Simulation summary

NaCl-type cerium mononitride / PET-OMat-S (machine-learned potential) / volume 16.1 Å³ per atom [measured: volume 15.73 Å³/atom (diffraction)]
Zr2Ta3Ir (space group P63/mmc) / PBEsol / formation energy -0.37 eV per atom
sodium zirconium chloride (Na2ZrCl6) (space group R-3), 2D sheet, 3-layer / r2SCAN+D3(BJ) / mean distance to the nearest neighbour 2.545 Å / height between the outermost atoms 14.28 Å / mean spacing of the layers 5.723 Å
Tl2ZrBr6 (thallium zirconium bromide), (001)-oriented film, slab thickness of about 12 Å, indexed in the ordered cell, Br atoms nearest the surface replaced with I / PBEsol / ionization potential 6.28 eV
intermetallic Y4SnBi2 (space group I-42d), C(i) (q = 0), calculated in a cell of 28 atoms / AM05 / density of states within about 0.4 eV of the Fermi level 0.714 states/eV per atom
intermetallic Ti2NbMn3 (space group P4/mmm), Ta(Ti), 1 in every 8 substituted / r2SCAN (remark: doubtful) / lattice constant a 3.031 Å / lattice constant c 9.135 Å / mean distance from the doped site to its 14 nearest neighbours 2.813 Å / change in volume per atom 0.055 %
intermetallic MgCd5Y3Ag3 (space group Imm2) / LDA (remark: doubtful: it includes the strain energy of another functional's geometry) / energy of mixing from Mg2YAg and Cd2YAg in the F-43m structure 0.836 meV/atom
intermetallic CaIrGa4 (001) surface (space group Pmma), 13.8 Å slab / HSE06 / computed band gap 0.00 eV
SnSi6CGe6 (space group P1), Va(Ge) (q = 0) (site 2 of 6), calculated in a cell of 28 atoms / GFN1-xTB (tight binding) / density of states within about 0.4 eV of the Fermi level 0.212 states/eV per atom
L12 Ni3Sn (space group Pm-3m, cubic), Re dopant on a Sn site, substitution level 1/8 / SCAN+rVV10 / density of states within about 0.4 eV of the Fermi level 0.662 states/eV per atom
NiHgF6 (nickel mercury fluoride) (space group R-3), Va(Ni) (q = 0), calculated in a cell of 32 atoms / r2SCAN / net spin moment of the cell 2 μB / largest spin moment on one atom 0.181 μB
Mg2SnSiP4 (space group I-4), (100) surface, 11.6 Å film / HSE06 / mean distance to the nearest neighbour 2.351 Å / distance between the film's outermost nuclei 11.39 Å / shortest distance between two atoms 2.235 Å
intermetallic Rh5Cu (110) surface (space group P4/mmm), 7.6 Å slab / r2SCAN+SOC (remark: doubtful: it includes the strain energy of another functional's geometry) / surface energy 2.54 J/m²
BaMn3As3 (space group P63/m) / optB88-vdW / net magnetic moment 0.14 μB per atom
Pb5CdS6 (space group C2/m) / MACE-MPA-0 (machine-learned potential) / formation energy -0.52 eV per atom
Li2FeBr4 (lithium iron bromide) (space group Cmmm), Cr(Fe), 1 in every 4 substituted / PBEsol (remark: doubtful: the moment doesn't fit the electron count, so bands are partly filled on this k-mesh) / net spin moment of the cell 15.12 μB / largest spin moment on one atom 3.416 μB
Hf2CN (110) surface (space group P4/nmm), 6.8 Å slab / mBEEF (remark: doubtful: it includes the strain energy of another functional's geometry) / surface energy 1.56 J/m²
YSc2Pd3 (space group P4/mmm) / SevenNet-0 (machine-learned potential) / formation energy -0.90 eV per atom
intermetallic MnPd3Ga2 (110) surface (space group P4/mmm), 8.9 Å slab / PBEsol / density of states within about 0.2 eV of the Fermi level 0.509 states/eV per atom / spin polarisation near the Fermi level -9.89 % / largest spin moment on one atom 4.075 μB
CdTe (space group Pmmn), (100) surface, 11.5 Å film / r2SCAN+SOC / ionization potential 5.52 eV [measured: CdTe (F-43m): ionisation energy 5.7 eV]
CsRbAg6Te2S2 (space group Cm) / MACE-MPA-0 (machine-learned potential) / transverse speed of sound in a polycrystal 1.167 km/s / elastic Debye temperature 117.8 K
MoWSi6C8 (space group Amm2) / LDA (remark: doubtful: it includes the strain energy of another functional's geometry) / energy of mixing from MoSi3C4 and WSi3C4 in the Fmm2 structure -6.951 meV/atom
Al3B2As5 (space group Cm), Ge substituting for As (next to 2 Al and 2 B), 1 in 25 / LDA (remark: doubtful: it includes the strain energy of another functional's geometry) / substitution energy 1.08 eV
NiAlP (nickel aluminum phosphide) (space group F-43m), (110) surface, 7.7 Å slab / LDA / work function 4.59 eV